Simulation summary

cesium potassium rhodium oxide (CsK2RhO2) (I4/mmm) (under biaxial strain of +1% in the (001) plane) was studied in PBEsol, where its largest single-site spin moment (m_max) equals 1.296 Bohr magnetons, its strain-induced change in total energy equals 0.611 meV/atom and its average in-plane normal stress (+ tensile, − compressive) equals 0.483 GPa. Within CHGNet 0.3.0 (machine-learned potential), aluminum titanium oxide (Al2Ti2O7) (Fd-3m) is found to have a lowest ω_opt(Γ) (< 0 if imaginary) of -366.3 1/cm. intermetallic Nb2MoAl7Co (Cm) was studied in HISS, where its average DOS within approximately ±0.4 eV of the Fermi level equals 0.244 states/eV per atom. SnSeS (P2/m) was studied in HSE06, where its average DOS within approximately ±0.2 eV of the Fermi level equals 0.056 states/eV per atom. Within HSE06, copper bismuth telluride (Cu3BiTe4) (I-42m) is found to have a computed bandgap of 0.00 eV. intermetallic YAg (Cmcm) was studied in PET-OMat-S (machine-learned potential) (remark: without LO-TO splitting), where its highest phonon wavenumber at q = 0 (without LO–TO splitting) equals 138 1/cm. Within LDA, C8H12O4 (P-1) (at 4 GPa) is found to have an orientationally averaged effective hole mass (harmonic average) of 2.049 m0. Mg2SiSe4 (Fd-3m) was studied in PET-OMat-S (machine-learned potential), where its modulus of rigidity (Hill average) equals 31.01 GPa, its VRH Young's modulus equals 79.13 GPa, its C11 equals 93.09 GPa, its C12 equals 41.78 GPa, its C44 equals 35.19 GPa and its isotropic Poisson ratio (VRH) equals 0.276. Within MACE-MPA-0 (machine-learned potential), Ga2SiSe (Aem2) is found to have a modulus of rigidity (Hill average) of 20.57 GPa, a VRH Young's modulus of 54.32 GPa, a maximum zone-centre phonon frequency ω_max of the modelled cell of 315.7 1/cm, a ΔE vs. I-42d order of 12.96 meV/atom, an isotropic Poisson ratio (VRH) of 0.320 and a longitudinal sound velocity vl (polycrystalline) of 4.235 km/s. intermetallic LiYbCd (P-6m2) was studied in MACE-MPA-0 (machine-learned potential) (remark: without LO-TO splitting), where its highest phonon wavenumber at q = 0 (without LO–TO splitting) equals 294 1/cm. Within SevenNet-0+D3(BJ) (machine-learned potential), ordered Cd0.8Hg0.2S0.8Te0.2 (Cm) (under biaxial strain of +1.6% in the (001) plane) is found to have a strain-induced change in total energy of 1.954 meV/atom and an average in-plane normal stress (+ tensile, − compressive) of 0.719 GPa. Within HSE12s, titanium oxide (Ti4O5) (I4/m) is found to have a computed bandgap of 0.00 eV. intermetallic Mn4PtPd2Ni3 (P4mm) was studied in MACE-MPA-0 (machine-learned potential), where its C44 equals 104.6 GPa, its isotropic Poisson ratio (VRH) equals 0.355, its longitudinal sound velocity vl (polycrystalline) equals 4.911 km/s, its polycrystalline transverse sound velocity equals 2.330 km/s and its Debye temperature from elastic constants equals 326.1 K. In experiments on V3Si (phase not stated), the band gap is 0 eV (a metal, no gap). Within HSE06, V3Si (I-42m) is found to have a computed bandgap of 0.00 eV. Within DD-r²SCANH, HgCd3S4 (R3m) (on the lattice of HgZn3S4) is found to have a computed bandgap of 2.07 eV. intermetallic Zr3Ir2RhIn3 (P-62m) (using the Zr3Ir2RhAl3 cell parameters) was studied in optB88-vdW, where its average DOS within approximately ±0.2 eV of the Fermi level equals 0.523 states/eV per atom. Within LDA, ordered Al0.75Ga0.25O (C2) (under biaxial strain of -1% in the (001) plane) is found to have a computed bandgap of 2.20 eV. Within r²SCAN, yttrium zinc hafnium oxide (Y2ZnHfO6) (C2/m) is found to have an orientationally averaged effective hole mass (harmonic average) of 0.856 m0. Within PBEsol, In5Ga3P4As4 (Cm) (remark: doubtful: the gap is so narrow that the bands may be inverted) is found to have an electron effective mass of 0.03 m0. Within WC, Bi2LaAlO6 (R3) (remark: doubtful: it includes the strain energy of another functional's geometry) is found to have a formation energy from the elements of -2.13 eV atom⁻¹. Within MACE-MPA-0 (machine-learned potential), beryllium silver tin telluride (BeAg2SnTe4) (P1) is found to have a polycrystalline transverse sound velocity of 1.452 km/s and a Debye temperature from elastic constants of 154.7 K. Within TM, Ti5S4Se6 (C2/m) (C2/m order with 23% unlike pairs) (remark: doubtful: it includes the strain energy of another functional's geometry) is found to have an energy difference ΔE with respect to the C2/m arrangement having 53% dissimilar-atom pairs of 1.820 meV/atom. Measurements on Cu3Se2 (P-421m) at ambient pressure find a volume of 17.54 Å³/atom (diffraction). Within r²SCAN+SOC, copper selenide (Cu3Se2) (R32) (pressurized to 16 GPa) is found to have an atomic volume of 14.6 A^3/atom. SnMoS3Se (C2/m) was studied in r²SCAN+D3(BJ), where its average DOS within approximately ±0.4 eV of the Fermi level equals 0.407 states/eV per atom.